Simulation summary

| crystal | space group | case | method | remark | mean atomic volume [Å³ per atom] | observed |
|---|---|---|---|---|---|---|
| Co2AgAl3 | P4/mmm | - | DFT-r2SCAN | - | 12.9 | - |
| LaAgCdSb2 | P3m1 | - | DFT-PBEsol | - | 27.5 | - |
| Ti6N | Cmmm | - | WC | - | 14.8 | - |
| SrPdMg | P-6m2 | - | DFT-PBEsol | - | 25.9 | - |
| CsRbHgTe | I-4m2 | - | DFT-PBEsol | - | 40.4 | - |
| BaSiF6 | Fm-3m | - | AM05 | - | 19.7 | BaSiF6 (R-3m): volume = 13.08 Å³/atom (diffraction) |
| Au3Cu5 | Cmmm | at 6 GPa | DFT-r2SCAN | - | 13.4 | - |
| Ga3Al2N4P | Cm | +1% biaxial strain in the (010) plane | DFT-HSE06 | - | 12.6 | - |
| InBN2 | P-4m2 | +1.5% biaxial strain in the (110) plane | r2SCAN+rVV10 | - | 10.1 | - |
| K2HfCl2I4 | C2/m | - | DFT-HSE06 | - | 39.5 | - |
| CsSiTe3 | P-1 | - | DFT (LDA) | doubtful: it relaxed to a cell whose proportions differ from the given one's by over 8% | 36.5 | - |
| TaSn | P6/mmm | - | DFT-r2SCAN | - | 23.0 | - |